Calculated properties

Q: What does DFT (r2SCAN) give for Na2MgZnB2N4 [C222]?
A: The average bond length from Zn to its 4 closest atoms is 2.181 Å.

Task: estimate the DFT (PBEsol) result for trigonal LaZrCo2Ge2 [P-3m1, No. 164].
Answer: mean atomic volume 17.8 Å3/atom

Q: What does BEEF-vdW give for tetragonal BaTeSe2 [P4mm, No. 99] (-1% biaxial strain in the (001) plane)?
A: The elastic strain energy is 2.619 meV per atom and the ⟨σ∥⟩ (tension positive) is -1.279 GPa.

Q: What does DFT (r2SCAN) give for monoclinic Au8Mn3Cu [C2/m, No. 12]?
A: The formation energy from the elements is -0.22 eV per atom.

Task: estimate the r²SCAN+D3(BJ)-ATM result for LuGa2Ge2 [I4/mmm].
Answer: mean atomic volume 19.7 Å3/atom

Task: estimate the DFT (PBEsol) result for In3AlSb3As [Cm].
Answer: lowest Γ-point phonon frequency excluding acoustic modes (imaginary reported as negative) 42.86 cm⁻¹

Q: What does PET-OMAD-S+D3(BJ) (machine-learned potential) give for triclinic KGaGeSe3S [P1, No. 1]?
A: The transverse sound velocity vt of the polycrystalline aggregate is 1.530 km/s and the Debye temperature from elastic constants is 171.3 K.

Q: What does optB88-vdW give for pyrite-type MgO2 (-4.5% biaxial strain in the (001) plane, other dimensions held)?
A: The calculated minimum direct energy gap is 4.125 eV.
Experimentally, MgO2 (Pa-3) has an optical gap of 4.41 eV (nanostructure, UV-Vis absorption).